Computed values

Ta₂NbSi₆ in C222, orthorhombic / GGA-PBE / average DOS within approximately ±0.2 eV of the Fermi level: 0.368 states/eV per atom
HgRuP₂ in R3m, rhombohedral, external pressure of 1.5 GPa / revPBE / average DOS within approximately ±0.2 eV of the Fermi level: 0.752 states/eV per atom / average electron speed at the Fermi level: 3.912 10⁵ m/s
InNiSb₂ in P-4m2, tetragonal / GGA-PBE / average DOS within approximately ±0.2 eV of the Fermi level: 0.450 states/eV per atom / average electron speed at the Fermi level: 5.175 10⁵ m/s
WSiAs in P4/nmm, tetragonal, cell parameters taken from NbSiAs / GGA-PBE / average DOS within approximately ±0.2 eV of the Fermi level: 0.530 states/eV per atom
PtPdGeSi in Pmc21, +0.8% uniaxial strain along [001] / r²SCAN / average DOS within approximately ±0.2 eV of the Fermi level: 0.233 states/eV per atom / energy difference ΔE with respect to the unstrained lattice: 0.544 meV per atom / uniaxial stress (+ tensile, − compressive): 1.398 GPa
TiCrAlC in P-3m1, trigonal, ε_biax = +2% in the (0001) plane, all other strains zero / WC / average DOS within approximately ±0.2 eV of the Fermi level: 0.472 states/eV per atom / energy difference ΔE with respect to the unstrained lattice: 12.11 meV per atom / mean in-plane normal stress in the tension-positive convention: 7.515 GPa
TaNbWSi₆ in P2, monoclinic / GGA-PBEsol / average DOS within approximately ±0.2 eV of the Fermi level: 0.299 states/eV per atom
Mn2Co2N in P4/mmm, +2% biaxial strain in the (110) plane, other dimensions held / AM05 / average DOS within approximately ±0.2 eV of the Fermi level: 1.184 states/eV per atom / electron spin polarization in an energy window around EF: -27.84 % / largest local spin magnetic moment μ_spin: 2.110 μB
TaCu in P6₃/mmc, hexagonal / r²SCAN (remark: doubtful) / average DOS within approximately ±0.2 eV of the Fermi level: 0.396 states/eV per atom / average electron speed at the Fermi level: 3.695 10⁵ m/s
WTaS₂Se₂ in P3m1, trigonal, cell parameters taken from WReS₂Se₂ / vdW-DF-cx / average DOS within approximately ±0.2 eV of the Fermi level: 0.472 states/eV per atom
BiTaTe₄ in P-6m2, hexagonal / r²SCAN / average DOS within approximately ±0.2 eV of the Fermi level: 0.818 states/eV per atom
V₂MnNi in P4/mmm, tetragonal / LDA / average DOS within approximately ±0.2 eV of the Fermi level: 1.283 states/eV per atom / average electron speed at the Fermi level: 2.350 10⁵ m/s
LiFe₂ZnAs₂ in P4mm, tetragonal, +2% uniaxial deformation along [001], cell otherwise fixed / SCAN / average DOS within approximately ±0.2 eV of the Fermi level: 0.508 states/eV per atom
HfMoN₂ in P-3m1, trigonal, +2% (11-20) biaxial strain / PW91 / average DOS within approximately ±0.2 eV of the Fermi level: 0.283 states/eV per atom
Ti₂SiN in R-3m, rhombohedral / TPSS / average DOS within approximately ±0.2 eV of the Fermi level: 0.656 states/eV per atom / average electron speed at the Fermi level: 4.083 10⁵ m/s
SrBi in Cmcm, orthorhombic, external pressure of 6 GPa / WC / average DOS within approximately ±0.2 eV of the Fermi level: 0.600 states/eV per atom / average electron speed at the Fermi level: 4.828 10⁵ m/s
Ta₂TiSi₆ in C222, orthorhombic / GGA-PBEsol / average DOS within approximately ±0.2 eV of the Fermi level: 0.235 states/eV per atom
MoP in P-6m2, hexagonal / optB88-vdW / average DOS within approximately ±0.2 eV of the Fermi level: 0.409 states/eV per atom / average electron speed at the Fermi level: 5.920 10⁵ m/s / Hill-averaged shear modulus GH: 133.4 GPa / Hill-averaged Young's modulus: 330.8 GPa / elastic tensor component C11: 335.9 GPa / elastic tensor component C12: 115.8 GPa
CdPbAsCl in P3m1, trigonal, external pressure of 1.5 GPa / vdW-DF-cx / average DOS within approximately ±0.2 eV of the Fermi level: 0.211 states/eV per atom
VNbCP in R3m, rhombohedral / LDA / average DOS within approximately ±0.2 eV of the Fermi level: 0.570 states/eV per atom / average electron speed at the Fermi level: 3.526 10⁵ m/s
Ti₃BC₂ in I4/mmm, tetragonal, external pressure of 16 GPa / optB88-vdW / average DOS within approximately ±0.2 eV of the Fermi level: 0.270 states/eV per atom
Zr₃Ta₃C₄ in P3m1, trigonal / optB88-vdW (remark: doubtful) / average DOS within approximately ±0.2 eV of the Fermi level: 0.611 states/eV per atom
rock salt VC / GGA-PBEsol / average DOS within approximately ±0.2 eV of the Fermi level: 0.551 states/eV per atom / average electron speed at the Fermi level: 4.769 10⁵ m/s / Hill-averaged shear modulus GH: 225.4 GPa / Hill-averaged Young's modulus: 549.0 GPa / elastic tensor component C11: 696.5 GPa / elastic tensor component C12: 138.5 GPa; vs expt.: shear modulus 159 GPa, Young's modulus 430 GPa (polycrystal, ultrasonic)
TiVO₄ in Cmmm, orthorhombic, +2% (001) biaxial strain / GGA-PBE (remark: doubtful: the average over energy may be far from the value at the Fermi level itself, and can even change the other way) / average DOS within approximately ±0.2 eV of the Fermi level: 0.444 states/eV per atom
GaB₃N₂Sb₂ in Pmm2, orthorhombic / rVV10 / average DOS within approximately ±0.2 eV of the Fermi level: 0.114 states/eV per atom
Pt4GeSi3 in Pm / revTPSS / average DOS within approximately ±0.2 eV of the Fermi level: 0.233 states/eV per atom
Ta5NbSb2 in P-4m2, +1% biaxial strain in the (001) plane / LAK / average DOS within approximately ±0.2 eV of the Fermi level: 0.347 states/eV per atom / energy difference ΔE with respect to the unstrained lattice: 4.751 meV per atom / mean in-plane normal stress in the tension-positive convention: 4.062 GPa
Nb₂W₃ in Fmmm, orthorhombic, +3% (001) biaxial strain / AM05 / average DOS within approximately ±0.2 eV of the Fermi level: 0.548 states/eV per atom / energy difference ΔE with respect to the unstrained lattice: 33.06 meV per atom / mean in-plane normal stress in the tension-positive convention: 10.38 GPa
PdPt2 in P-3m1 / r²SCAN / average DOS within approximately ±0.2 eV of the Fermi level: 1.816 states/eV per atom / average electron speed at the Fermi level: 3.567 10⁵ m/s
ZrAs in Fm-3m, +1% biaxial strain in the (001) plane / GGA-PBEsol / average DOS within approximately ±0.2 eV of the Fermi level: 0.507 states/eV per atom / average electron speed at the Fermi level: 7.226 10⁵ m/s / mean in-plane normal stress in the tension-positive convention: 3.180 GPa
HfAg in P4/nmm, tetragonal / r2SCAN+SOC / average DOS within approximately ±0.2 eV of the Fermi level: 0.523 states/eV per atom / average electron speed at the Fermi level: 4.728 10⁵ m/s
Nb₃Mo₃AgAl in Pmm2, orthorhombic, uniaxially strained by +2.4% along [010] / rSCAN / average DOS within approximately ±0.2 eV of the Fermi level: 1.016 states/eV per atom